Computed values

When monoclinic magnesium metasilicate in C2/m (+1.5% equibiaxial strain in (001)) is calculated with PET-MAD-S 1.6 (machine-learned potential), the V/N is 10.2 A^3/atom. Measurements on unstrained MgSiO3 (Pbca) find a volume of 10.39 Å³/atom (diffraction).